{"formula": "Ni₂SnY₂", "sg": "P2/m", "xc": "DFT (LDA)", "DOS within ~0.4 eV of EF [states/eV per atom]": 0.699}
{"formula": "PbCO2Cl", "sg": "C2/m", "xc": "DFT-r2SCAN", "V/N [Å^3/atom]": 16.5}
{"formula": "As₄CdSn₂Zn", "sg": "I4̄", "xc": "DFT-r2SCAN", "lattice parameter a [angstrom]": 5.991, "lattice constant c [angstrom]": 11.93}
{"formula": "Al₄Co₅Ta", "sg": "P4/mmm", "xc": "DFT-PBEsol", "elastic stiffness coefficient c33 [GPa]": 326.2, "elastic stiffness coefficient c44 [GPa]": 137.9, "Poisson's ratio (Voigt–Reuss–Hill average)": 0.252, "aggregate compressional wave velocity VP [km/s]": 6.586, "transverse elastic wave velocity in the polycrystal [km/s]": 3.792, "Debye temperature from elastic constants [K]": 550.7}
{"formula": "Cl₂Co₂O₃Te", "sg": "P2₁/m", "xc": "N12", "largest on-site spin moment [μB]": 2.468}
{"formula": "MgY2SiO6", "sg": "R-3", "case": "neutral Mg-on-Y antisite, 40-atom cell, from the pure elements", "xc": "r2SCAN+D3(BJ)", "E_f [eV]": 5.57}
{"formula": "Al₃CoIrRh(110)", "sg": "P4mm", "case": "4.2 Å thick film", "xc": "HSEsol", "net spin moment [μB/atom]": 0.25}
{"formula": "Ba₃Ge₂Zn₄(110)", "sg": "C2/m", "case": "8.2 Å thick film", "xc": "HISS", "computed band gap [eV]": 0.00}
{"formula": "TcV(110)", "sg": "Pm3̄m", "case": "8.5 Å thick film", "xc": "DFT-r2SCAN", "work function φ [eV]": 4.77}
{"formula": "Au₂S₅SeTh₂Tl₂", "sg": "Amm2", "xc": "PBE0", "computed band gap [eV]": 2.78}
{"formula": "FeRuSc₁₀", "sg": "P1̄", "xc": "DFT-r2SCAN", "heat of formation [eV atom⁻¹]": -0.10}
{"formula": "Sc2TiZn6", "sg": "P6/mmm", "case": "(10-10) surface, 19.2 Å film", "xc": "DFT-HSE06", "DOS within ~0.2 eV of EF [states/eV per atom]": 0.397, "DOS spin polarization near EF [%]": -8.42, "largest on-site spin moment [μB]": 1.235}
{"formula": "Hg₂Te₃Zn", "sg": "P3m1", "case": "antimony dopant on a mercury site (SbHg) (site 1 of 2), 1 out of 8", "xc": "OFR2", "remark": "doubtful: it includes the strain energy of another functional's geometry", "substitution energy [eV]": 1.64}
{"formula": "Ga4AlP4As", "sg": "I-4m2", "xc": "r2SCAN+D3(BJ)", "direction-averaged hole mass mh (harmonic mean) [m_e]": 0.253}
{"formula": "Ba₄BrGeITe", "sg": "P2/m", "xc": "DFT-PBEsol", "heat of formation [eV atom⁻¹]": -1.50}
{"formula": "N₂SrTi(100)", "sg": "P4/nmm", "case": "5.8 Å thick film", "expt.": "bulk N2SrTi (P4/nmm): band gap 1.63 eV (polycrystal, optical absorption edge)", "xc": "DFT-PBEsol", "computed band gap [eV]": 1.40}